CsBiF6 (R-3): calculated and measured properties

### Lattice constant c
| source | value | notes |
|---|---|---|
| LDA | 7.81 Å | calculated |
| r2SCAN | 8.127 Å | calculated |
| PBE | 8.469 Å | calculated |
| PBEsol | 8.178 Å | calculated |
| expt. | 8.27 Å | powder |
| expt. | 8.274 Å | powder X-ray diffraction |

### Volume
| source | value | notes |
|---|---|---|
| PBEsol+D3 | 17.59 Å³/atom | calculated |
| HSE06 | 20.53 Å³/atom | calculated |
| MACE-MPA-0 (machine-learned potential) | 21.28 Å³/atom | calculated |
| LDA | 16.49 Å³/atom | calculated |
| SevenNet-0 (machine-learned potential) | 20.76 Å³/atom | calculated |
| PBE0 | 20.53 Å³/atom | calculated |
| r2SCAN+rVV10 | 17.71 Å³/atom | calculated |
| PET-MAD-S 1.6 (machine-learned potential) | 18.99 Å³/atom | calculated |
| SevenNet-l3i5 (machine-learned potential) | 20.61 Å³/atom | calculated |
| PET-OMAD-S (machine-learned potential) | 19.54 Å³/atom | calculated |
| PBEsol | 19.01 Å³/atom | calculated |
| r2SCAN | 18.71 Å³/atom | calculated |
| PBE | 20.79 Å³/atom | calculated |
| PET-OMat-S (machine-learned potential) | 21.07 Å³/atom | calculated |
| expt. | 18.78 Å³/atom | diffraction |

### Lattice constant a
| source | value | notes |
|---|---|---|
| PBEsol | 8.025 Å | calculated |
| LDA | 7.649 Å | calculated |
| r2SCAN | 7.928 Å | calculated |
| PBE | 8.248 Å | calculated |
| expt. | 7.93 Å | powder |